DFT results

According to DFT (r2SCAN), Ir4Ge3 (P21/m) (no spin) has an enthalpy of formation of -0.18 eV atom⁻¹.
According to DFT (r2SCAN), NaAgXeO2 (P-1) has an enthalpy of formation of -0.61 eV atom⁻¹.
At the r2SCAN+U+rVV10 level, monoclinic Ni3SnO5 (nickel tin oxide) (P21/m) shows an enthalpy of formation of -1.44 eV atom⁻¹.
According to DFT (r2SCAN), rhombohedral MoIrAl3 intermetallic (R-3m) has an enthalpy of formation of -0.58 eV atom⁻¹.
According to DFT (r2SCAN), orthorhombic Sr3VSb3 (strontium vanadium antimonide) (Pnma) has an enthalpy of formation of -0.95 eV atom⁻¹.
According to r2SCAN+U, monoclinic CuGaCrO4 (copper gallium chromium oxide) (C2/c) has an enthalpy of formation of -1.83 eV atom⁻¹.
At the DFT (r2SCAN) level, BaMgMoO5 (P-1) shows an enthalpy of formation of -2.75 eV atom⁻¹.
According to DFT (r2SCAN), monoclinic Mn3Al2Si (manganese aluminum silicide) (C2/m) (ISPIN = 1) has an enthalpy of formation of 0.03 eV atom⁻¹.
According to DFT (r2SCAN), Cu2AgIn3 (P21/c) has an enthalpy of formation of -0.04 eV atom⁻¹.
According to r2SCAN+rVV10, TiWO5 (I4/m) has an enthalpy of formation of -2.73 eV atom⁻¹.
According to DFT (r2SCAN), cubic Nb7Al intermetallic (Pm-3) (ISPIN = 1) has an enthalpy of formation of -0.12 eV atom⁻¹.
According to DFT (r2SCAN), monoclinic Ti3RuGa2Ge3 (titanium ruthenium gallium germanide) (P21) has an enthalpy of formation of -0.47 eV atom⁻¹.
At the DFT (r2SCAN) level, BaCaPd2O5 (R3) shows an enthalpy of formation of -1.68 eV atom⁻¹.
According to r2SCAN+U+rVV10, tetragonal Mn2SnSiO6 (I41/acd) has an enthalpy of formation of -2.32 eV atom⁻¹.
At the DFT (r2SCAN) level, cubic Zn4SnGe4As6Te (F-43m) shows an enthalpy of formation of -0.20 eV atom⁻¹.
According to r2SCAN+rVV10, trigonal AgZn3ScSe5 (silver zinc scandium selenide) (P3m1) has an enthalpy of formation of -0.99 eV atom⁻¹.
According to r2SCAN+rVV10, monoclinic BeGaSiP3 (C2) has an enthalpy of formation of -0.46 eV atom⁻¹.
At the DFT (r2SCAN) level, rhombohedral V2Mn2C3 (vanadium manganese carbide) (R-3m) shows an enthalpy of formation of -0.34 eV atom⁻¹.
At the DFT (r2SCAN) level, cubic Co21Sn2B6 (cobalt tin boride) (Fm-3m) shows an enthalpy of formation of -0.08 eV atom⁻¹.
At the DFT (r2SCAN) level, AlN (P42/mnm) shows an enthalpy of formation of -1.60 eV atom⁻¹. In the lab, AlN (P63mc) shows a formation enthalpy of -318 kJ/mol (298 K, Kubaschewski thermochemical tables).
At the r2SCAN+rVV10 level, MoNi3As3 (Pnma) shows an enthalpy of formation of -0.22 eV atom⁻¹.
According to r2SCAN+rVV10, triclinic GeSbBr8 (P-1) has an enthalpy of formation of -0.59 eV atom⁻¹.
At the DFT (r2SCAN) level, CoPd7Ga4 (Pm) shows an enthalpy of formation of -0.55 eV atom⁻¹.
According to DFT (r2SCAN), tetragonal CaAgCuCl4 (calcium silver copper chloride) (P4122) has an enthalpy of formation of -1.50 eV atom⁻¹.